Computed values

When cubic FNSr2 in Fd-3m, No. 227 is calculated with r2SCAN+D4, the mean atomic volume is 18.7 Å3/atom.
We ran r2SCAN meta-GGA on orthorhombic NbRuTa in Fmm2, No. 42 and found that its mean atomic volume is 16.5 Å3/atom.
When V8Ni7Rh in Imm2 is calculated with PET-OMat-S (machine-learned potential), the mean atomic volume is 12.2 Å3/atom.
When hexagonal Co6Ge6Ta in P6/mmm, No. 191 is calculated with DFT (PBEsol), the mean atomic volume is 12.5 Å3/atom.
When tetragonal Al4MnRu5 in P4/mmm, No. 123 is calculated with DFT (PBEsol), the mean atomic volume is 13.1 Å3/atom.
We ran r2SCAN+D3(BJ) on orthorhombic BeCdSe2 in Pmc2_1, No. 26 and found that its mean atomic volume is 22.0 Å3/atom.
We ran r2SCAN meta-GGA on monoclinic Fe10Si in C2/m, No. 12 and found that its mean atomic volume is 11.5 Å3/atom.
We ran SevenNet-l3i5 (machine-learned potential) on orthorhombic In2OSi in Fdd2, No. 43 and found that its mean atomic volume is 22.8 Å3/atom.
We ran DFT (PBEsol) on cubic AsSe in Fm-3m, No. 225 and found that its mean atomic volume is 20.8 Å3/atom. Experimentally, AsSe (P21/c) has a volume of 26.61 Å³/atom (diffraction).
We ran PET-OMat-S (machine-learned potential) on β-Cl3CrRb (remark: not the ground state) and found that its mean atomic volume is 28.3 Å3/atom.
We ran r2SCAN meta-GGA on hexagonal FLaSe in P6_3/mmc, No. 194 and found that its mean atomic volume is 21.2 Å3/atom.
We ran r2SCAN+D3(BJ) on tetragonal NbTeTi in P4/nmm, No. 129 and found that its mean atomic volume is 21.0 Å3/atom.